DFT-PBE run on wurtzite boron nitride, (11-20) face, 7.6 Å slab finished: calculated band gap = 3.96 eV; vs measured: bulk BN (phase not stated): band gap 6.4 eV (300 K, indirect)
r²SCAN+D3(BJ) run on S1 Sb2 Se1 Te1 (R3m, rhombohedral) finished: calculated band gap = 0.81 eV
HSE06@PBE run on Ga1 In1 S2 (P-3m1, trigonal), 2D slab, N = 3 layers finished: calculated band gap = 2.02 eV
DFT (r2SCAN) run on As1 Cl3 I3 Sb1, 2D slab finished: calculated band gap = 3.23 eV
AM05 run on La1 O8 Sc1 Ta2 (C222, orthorhombic) finished: calculated band gap = 2.44 eV
B3LYP run on Mg3 N8 Si4 Zn1 (P1, triclinic) finished: calculated band gap = 5.73 eV
WC run on Cs4 F1 P1 (Pmn2_1, orthorhombic) finished: calculated band gap = 0.00 eV
DFT (r2SCAN) run on Hf4ZrN5 (Immm), (010) surface, 4.5 Å film finished: calculated band gap = 0.00 eV
HSE06@PBE run on 3R-gallium selenide, 2D slab, 1 ML finished: calculated band gap = 2.90 eV; vs measured: GaSe (R3m): band gap 2.3 eV (film, doped, 3 layers, 77 K, Scanning tunnelling spectroscopy)
DFT-PBE run on corundum-type In2O3 (R-3c) finished: calculated band gap = 1.25 eV; vs measured: optical gap 3.7 eV (corundum (α))
HSE06@PBE run on O4 Pb1 Sn3 (P4mm, tetragonal), 2D slab, 1 ML finished: calculated band gap = 3.62 eV
HSE06@PBE run on Se1 Te1 Zn2 (P3m1, trigonal), (11-20) face, 8.3 Å slab finished: calculated band gap = 2.79 eV; vs measured: bulk ZnSe0.5Te0.5 (alloy, F-43m): band gap 2.3 eV
DFT (LDA) run on Al1 Cu1 Ni1 (I4mm, tetragonal), (110) face, 10.3 Å slab finished: calculated band gap = 0.00 eV
HSEsol run on beta-vanadium(V) oxide finished: calculated band gap = 2.72 eV; vs measured: V2O5 (orthorhombic layered (Pmmn)): optical gap 2.38 eV (optical reflectance)
hybrid DFT (HSE06) run on SbBr3 (antimony tribromide) (C2/m, monoclinic), 2D slab, N = 2 layers finished: calculated band gap = 3.06 eV
DFT-PBEsol run on Ag1 Br2 Cl3 Li2 Na2 (Imm2, orthorhombic) finished: calculated band gap = 2.83 eV
HSE06@PBE run on Al1 Ga1 N2 (P3m1, trigonal), (11-20) face, 7.9 Å slab finished: calculated band gap = 3.44 eV
HSE06@PBE run on Al3 P1 Sb2 (Cm, monoclinic) finished: calculated band gap = 1.33 eV
DFT (LDA) run on beta-copper mercury iodide, (101) face, 16.7 Å slab finished: calculated band gap = 0.77 eV; vs measured: Cu2HgI4 (I-42m): band gap 1.96 eV (film, optical measurement)
HSE06@PBE run on GeSi2 (P-3m1), (11-20) surface, 5.8 Å film, hydrogen-capped finished: calculated band gap = 2.11 eV
DFT (LDA) run on S3 Se1 Sn1 Ta1 (Pm, monoclinic), 2D slab, N = 2 layers finished: calculated band gap = 0.00 eV
HSE06@PBE run on Sn3S5Se (Cm), sheet, 2 layers finished: calculated band gap = 1.78 eV
PBE+D3 run on Sb2Se3 (antimony triselenide) (Pnma, orthorhombic) finished: calculated band gap = 0.73 eV; vs measured: band gap 1.2 eV (orthorhombic)
DFT-PBE run on Ga1 In1 P1 Sb1 (R3m, rhombohedral), (11-20) face, 4.2 Å slab finished: calculated band gap = 1.43 eV
PBE+D3(BJ) run on wurtzite MgTe (P63mc), (10-10) surface, 16.0 Å film finished: calculated band gap = 2.40 eV; vs measured: bulk MgTe (β, wurtzite, P63mc): band gap 3.49 eV (direct)
DFT (r2SCAN) run on Ag1 Au4 In5 (Pm, monoclinic) finished: calculated band gap = 0.00 eV
DFT (LDA) run on Cu1 In1 Na2 P2 (P-4m2, tetragonal), (001) face, 21.3 Å slab finished: calculated band gap = 0.00 eV
WC run on B3PAsSb (P3m1), (11-20) surface, 6.8 Å film finished: calculated band gap = 0.34 eV
PBE+D3(BJ) run on wurtzite cadmium oxide (P6_3mc, hexagonal), (10-10) face, 12.6 Å slab finished: calculated band gap = 0.34 eV; vs measured: bulk CdO (Fm-3m): band gap 0.84 eV (100 K, thermoreflectance)
WC run on rutile-type silica, (100) face, 4.2 Å slab finished: calculated band gap = 4.73 eV; vs measured: bulk SiO2 (P42/mnm): optical gap 8.75 eV (single crystal, 290 K, optical absorption threshold)
hybrid DFT (HSE06) run on Ge2 Hf1 O8 Ti1 (Immm, orthorhombic) finished: calculated band gap = 3.19 eV
DFT-PBEsol run on Li5 Na1 (P-3m1, trigonal) finished: calculated band gap = 0.00 eV